Calculated properties

With DFT-PBEsol, we obtain for Zn4GaGe (Pmmm) (remark: without LO-TO splitting) a highest Γ-point phonon frequency of 167 cm^-1.
With DFT-HSE06, we obtain for Pb3ZnSn2Te6 (Amm2) an enthalpy of formation of -0.3 eV per atom.
With rMS-RPBEl, we obtain for YFe2Ga2C (P4/mmm) a mean atomic volume of 14 Å^3/atom.
Calculations on Rh2In3 (P-3m1) (external pressure of 16 GPa) with DFT-r2SCAN (remark: without LO-TO splitting) yield a highest Γ-point phonon frequency of 241 cm^-1.
Calculations on SnGeO2 (P21) with rev-vdW-DF2 yield a computed VBM–CBM gap of 1.9 eV.
Calculations on Ag2HgBr2I2 (P1) (+1.5% biaxial strain in the (010) plane, other dimensions held) with LAK yield a computed VBM–CBM gap of 1.7 eV.
Calculations on TiPt (Cmcm) with DFT-r2SCAN (remark: doubtful: it relaxed to a cell whose proportions differ from the given one's by over 8%) yield a mean atomic volume of 16 Å^3/atom. In experiments on TiPt (Pm-3m), the volume is 16.26 Å³/atom (diffraction).
Calculations on W2Co3Cu (R-3m) (same cell size and shape as Nb2Co3Cu) with DFT-PBEsol yield a near-Fermi-level density of states (DOS, window half-width ≈ 0.2 eV) of 1.394 states/eV per atom, an electron spin polarization in an energy window around EF of -20.68 % and a largest local spin magnetic moment μ_spin of 0.516 Bohr magnetons.
With DFT-r2SCAN, we obtain for Rb4HCl3 (Pm-3m) a polycrystalline longitudinal sound velocity of 3.183 km/s, a vt (polycrystal) of 1.769 km/s and a Debye temperature derived from elastic moduli of 179.4 K.
With DFT-PBEsol, we obtain for LuZr3 (P-6m2) a near-Fermi-level density of states (DOS, window half-width ≈ 0.2 eV) of 1.065 states/eV per atom, a mean Fermi velocity ⟨vF⟩ of 2.487 10⁵ m/s, a G_VRH of 42.20 GPa, a Hill Young's modulus EH of 108.3 GPa, an elastic constant C11 of 142.6 GPa and an elastic constant C12 of 46.89 GPa.
With PBEsol+SOC, we obtain for rubidium hexachloroplumbate(IV) (Fm-3m) an enthalpy of formation of -1.3 eV per atom. Experiment gives Rb2PbCl6 (Fm-3m) a formation enthalpy of -1293 kJ/mol (single crystal, 298 K).
Calculations on MoV2S6 (R-3) (same cell size and shape as MoSn2S6) with rVV10 yield a net magnetic moment μ of 0.4 μB per atom.
With DFT-PBEsol, we obtain for Na2TlPS4 (I-42m) a G_VRH of 7.60 GPa, a Hill Young's modulus EH of 20.82 GPa, an elastic constant C11 of 52.61 GPa, an elastic constant C12 of 18.65 GPa and an elastic constant C13 of 16.98 GPa.
Calculations on AlTiPt6 (P4/mmm) (same cell size and shape as MgTiPt6) with DFT-PBEsol yield a 300 K lattice-scattering resistivity in the basal plane of 29.41 μΩ cm, a phonon-limited resistivity along the c axis at 300 K of 28.19 μΩ cm, a λep of 0.251 and a 300 K electron mean free path of 6.697 nm.
With r2SCAN+SOC, we obtain for CdHg2STe2 (P3m1) (remark: doubtful: it includes the strain energy of another functional's geometry) an enthalpy of formation of -0.4 eV per atom.
Calculations on Cs2SeF2BrCl3 (Fmm2) with DFT-r2SCAN yield an average Br nearest-neighbor distance of 2.599 Å.
With MVS, we obtain for NiCu (Pmmn) a near-Fermi-level density of states (DOS, window half-width ≈ 0.4 eV) of 0.963 states/eV per atom, an electron spin polarization in an energy window around EF of -69.02 % and a largest local spin magnetic moment μ_spin of 0.609 Bohr magnetons.
Calculations on Ca5B3O9F (Cm) (external pressure of 6 GPa) with DFT-r2SCAN yield a mean atomic volume of 12 Å^3/atom. Experimentally, Ca5B3O9F (Cm) at ambient pressure has a volume of 12.59 Å³/atom (diffraction).
Calculations on chromium dinitride (P-6m2) with BEEF-vdW yield a mean atomic volume of 8 Å^3/atom.
With SCAN, we obtain for Ta4As5P3 (P1) (remark: doubtful: it includes the strain energy of another functional's geometry) an alloy formation enthalpy from the C2/m parent compounds TaP2 and TaAs2 of 13.07 meV atom⁻¹.
With PET-MAD-S 1.6 (machine-learned potential), we obtain for Ru3PtCu2Al6 (I4mm) a bulk elastic modulus of 166 GPa.
With DFT (LDA), we obtain for AlSCl (P3m1) (under uniaxial strain of +1.5% in the [1-100] direction, other dimensions fixed) (remark: without LO-TO splitting) a highest Γ-point phonon frequency of 574 cm^-1.
With DFT-HSE06, we obtain for WRuIrCo (Pmmm) a bulk elastic modulus of 352 GPa.
With DFT-r2SCAN, we obtain for zinc silicon diarsenide (R3m) (external pressure of 3 GPa) (remark: without LO-TO splitting) a highest Γ-point phonon frequency of 456 cm^-1.